First-principles data

La2MnAlO6 [P4/mmm] (at 12 GPa) was studied in vdW-DF-cx, where its N(E) within ~0.2 eV of E_F equals 0.228 states/eV per atom.
PbPd3S4 [Pmmm] was studied in PBEsol, where its N(E) within ~0.2 eV of E_F equals 0.359 states/eV per atom.
TiReS3Se [P3m1] was studied in PBE, where its N(E) within ~0.2 eV of E_F equals 0.641 states/eV per atom.
Within WC, Mn [Im-3m] (remark: not the ground state) is found to have a N(E) within ~0.2 eV of E_F of 2.089 states/eV per atom, an average electron speed at the Fermi level of 2.601 10⁵ m/s, a spin polarisation near the Fermi level of 51.78 % and a maximum site-projected spin moment of 0.824 μ_B. Experiment gives Mn (I-43m) an ordered moment of 0.2 μB (for Mn).